DFT results

BaZn(CO3)2 (P6_3/m, no. 176) / evGW0 / computed energy band gap: 7.27 eV
Pb3IF5 (Cm) / GGA-PBE / computed smallest direct gap: 2.90 eV
ReAl (P4/nmm), no spin / r²SCAN / density: 12.55 g/cm^3 / atomization energy per atom: 5.93 eV/atom / electronic density of states at the Fermi level N(EF): 0.15 per eV per atom
NaMnF4 (C2/m) / r2SCAN+U+rVV10 (remark: the magnetic order is undecided) / maximum local moment m_max: 3.25 μB / saturation magnetization: 0.61 T / energy gain of the FM state over the most stable alternative spin configuration: 0.0 meV per magnetic atom [experiment: NaMnF4 (P21/c): ordered moment = 3.52 μB (for Mn, 4 K, neutron powder diffraction)]
Be2FeAlO4 (P-3m1) / r2SCAN+U / density: 4.04 g/cm^3 / decomposition energy (negative if stable): 113 meV/atom / electronic density of states at the Fermi level N(EF): 0.03 per eV per atom
Li2SiF6 (P4_2/m, no. 84) / r²SCAN / volume per atom: 11.1 A^3/atom
Sr2GdTaO6 (I4/m, no. 87) / HSE / maximum local moment m_max: 6.84 μB / saturation magnetization: 0.57 T / energy gain of the FM state over the most stable alternative spin configuration: 0.0 meV per magnetic atom
SrEuZr2O6 (Cmmm, no. 65) / r²SCAN / density: 6.19 g/cm^3 / decomposition energy (negative if stable): 29 meV/atom / atomization energy per atom: 6.79 eV/atom / electronic density of states at the Fermi level N(EF): 0.06 per eV per atom
CaLa2Al (Cmcm, no. 63) / r²SCAN / density: 3.91 g/cm^3 / decomposition energy (negative if stable): 188 meV/atom / atomization energy per atom: 3.44 eV/atom / electronic density of states at the Fermi level N(EF): 1.07 per eV per atom
Eu2IrCu3 (R-3m, no. 166) / r²SCAN / volume per atom: 17.5 A^3/atom
CsNiF4 (P-62m, no. 189) / r2SCAN+U / density: 4.52 g/cm^3 / decomposition energy (negative if stable): 59 meV/atom
CoSnF7 (Cmcm, no. 63) / r2SCAN+U / magnetic moment per atom: 0.00 μ_B/atom
Zn2Sn2AsP3 (R3m) / r²SCAN / magnetic moment per atom: 0.00 μ_B/atom
LiCrVF6 (P-31c) / r²SCAN / density: 3.91 g/cm^3 / decomposition energy (negative if stable): 15 meV/atom / atomization energy per atom: 4.79 eV/atom
RbFeZnP2 (I-4m2, no. 119) / r2SCAN linear response, Monte Carlo / T_N (linear response): 668 K
CeNi4B (P6/mmm, no. 191), no spin / r²SCAN / K0: 174 GPa
Al2SiO4F2 (Fdd2, no. 43) / r²SCAN / volume per atom: 9.8 A^3/atom [experiment: Al2SiO4F2 (Pnma): volume = 9.60 Å³/atom (diffraction)]
AcOCl (P4/nmm) / r²SCAN / volume per atom: 21.6 A^3/atom [experiment: volume = 21.31 Å³/atom (diffraction)]
CdSeO4·H2O (P2_1/c, no. 14) / an optimally tuned hybrid (PBE-based) / short-range HFX fraction αSR (tuned): 29.8 % / quadratic spread of the Wannier function used to tune the functional: 0.86 Å²
ordered Rb0.5Na2.5As (Immm, no. 71) / HSEsol / computed smallest direct gap: 0.31 eV / density: 2.32 g/cm^3 / decomposition energy (negative if stable): 40 meV/atom
AlVO4 (P6_422, no. 181) / GGA-PBE / volume per atom: 17.4 A^3/atom
LaAcNiGaO6 (Cm, no. 8) / r2SCAN+U / maximum local moment m_max: 1.10 μB / saturation magnetization: 0.10 T
orthoferrite SmFeO3 (Pnma) / r²SCAN / volume per atom: 11.6 A^3/atom [experiment: volume = 11.63 Å³/atom (diffraction)]
CoGa2 (P4/mmm, no. 123) / r²SCAN / volume per atom: 14.6 A^3/atom